Computed values

Ba2Cd2Au4ZnAg [C222] by vdW-DF-C09 → average volume per atom 24 Å3/atom
Li2TlInI4 [No. 10] by WC → calculated lowest direct band-gap energy E_dir 2.301 eV
HfSeH2 [No. 160], under biaxial strain of -1.5% in the (0001) plane by PBEsol → strain-induced change in total energy 5.061 meV per atom, avg. in-plane stress (+ = tension) -4.780 GPa
Ti4ZrN4 [No. 87], under biaxial strain of -4.5% in the (001) plane by r²SCAN → calculated VBM–CBM gap 0.0 eV
RuPtRhAl3 [No. 38] by HSE06 → average volume per atom 14 Å3/atom
TaV2MoP4 [No. 25] by HSE06 → D(E) averaged from about 0.2 eV below to about 0.2 eV above EF 0.349 states/eV per atom
W5TiAl2 [P-4m2] by PET-OMAD-S (machine-learned potential) → lowest optical phonon frequency at Γ (imaginary shown as negative) 105.0 cm-1
SrHOBr [P63mc] by PBEsol → hole effective mass (harmonic mean over directions) 1.242 m0, VRH shear modulus G 14.82 GPa, Hill Young's modulus EH 39.21 GPa, C11 65.15 GPa, C12 30.27 GPa
WMo6 [No. 166] by r²SCAN → crystal density 11.49 g/cm3, mean distance to the closest neighbouring atom 2.730 Å, lattice constant a 4.460 Å, unit-cell parameter c 19.11 Å, mean distance d_avg of the 8 nearest atoms from the W site 2.731 Å
Sr3AsCl3 [No. 221] by PET-OMAD-S (machine-learned potential) → average volume per atom 31 Å3/atom
CuSbS [No. 31] by HSE06 → B0 67 GPa
LiLa2FeO6 [No. 148] by optPBE-vdW (remark: not the ground state) → magnetic moment 0.3 Bohr magnetons per atom
ordered Ta0.5Nb0.5Mo2 [No. 164] by HISS → D(E) averaged from about 0.2 eV below to about 0.2 eV above EF 0.436 states/eV per atom
Hf2Ti2C3 [I4/mmm], on the lattice of Hf2Mo2C3 by PBEsol → electrical resistivity at 300 K 40 μΩ·cm
Ti3TaC2 [No. 166] by HSEsol+SOC → D(E) averaged from about 0.4 eV below to about 0.4 eV above EF 0.503 states/eV per atom
Ba2Sr2Cu [No. 123] by r²SCAN → formation energy 0.0 eV per atom
MgZrRhAl [F-43m] by r²SCAN → calculated VBM–CBM gap 0.7 eV
Hf3Co6Al2In [No. 71] by r²SCAN → average distance d_avg from In to the 8 nearest atoms 2.686 Å
SrGa3Si [No. 107], lattice parameters set to SrAl3Si values by PBEsol → phonon contribution to the basal-plane electrical resistivity at 300 K 17.37 μΩ·cm, phonon-limited electrical resistivity ρc at 300 K 63.48 μΩ·cm, electron-phonon coupling parameter 0.517, electron mean free path at 300 K 7.927 nm
NaBaTeF [No. 129] by PET-MAD-S 1.6 (machine-learned potential) → formation energy -2.6 eV per atom
ordered AuTe0.5Se0.5 [No. 36] by PET-MAD-S 1.6 (machine-learned potential) → VRH shear modulus G 7.09 GPa, Hill Young's modulus EH 19.82 GPa, largest normal-mode wavenumber at the simulation cell's Brillouin-zone center 172.9 cm-1, Poisson's ratio (Voigt–Reuss–Hill average) 0.398, longitudinal acoustic velocity (polycrystalline average) 2.108 km/s, S-wave velocity of the polycrystalline material 0.869 km/s
RbNaTeI6 [No. 149] by r²SCAN → formation energy -0.9 eV per atom
TiCu2 [P4/nmm] by PBEsol → average volume per atom 13 Å3/atom
Hf3S2Se3Te [No. 156], under biaxial strain of -2.4% in the (0001) plane by LDA → D(E) averaged from about 0.2 eV below to about 0.2 eV above EF 0.176 states/eV per atom, strain-induced change in total energy 12.64 meV per atom, avg. in-plane stress (+ = tension) -3.951 GPa
CdSbP [No. 5] by LAK → hole effective mass (harmonic mean over directions) 0.205 m0
MgSb2F12 [P-1] by r2SCAN+D3(BJ) → crystal density 4.236 g/cm3, mean distance to the closest neighbouring atom 1.900 Å, lattice constant a 4.975 Å, b 5.353 Å, average distance d_avg from Sb to the 6 nearest atoms 1.901 Å
TaNbC [No. 69] by HSE06 → D(E) averaged from about 0.2 eV below to about 0.2 eV above EF 0.376 states/eV per atom, VRH shear modulus G 140.7 GPa, Hill Young's modulus EH 361.9 GPa, Poisson's ratio (Voigt–Reuss–Hill average) 0.286, longitudinal acoustic velocity (polycrystalline average) 6.175 km/s, S-wave velocity of the polycrystalline material 3.378 km/s
Zr2AlB6 [No. 166] by PBEsol → average volume per atom 10 Å3/atom
rocksalt titanium carbide, +1% axial strain in the [111] direction by LDA → lowest optical phonon frequency at Γ (imaginary shown as negative) 544.4 cm-1
TaPd2 [Immm] by HSE06 → average volume per atom 16 Å3/atom; vs measured: volume = 15.36 Å³/atom (diffraction)
Ca2In3GaTe8 [Pm] by PBEsol (remark: doubtful) → orientationally averaged electronic relative permittivity εr,∞ 11.50, polarization-averaged long-wavelength refractive index 3.391
antifluorite potassium selenide [No. 225] by PBEsol → B0 17 GPa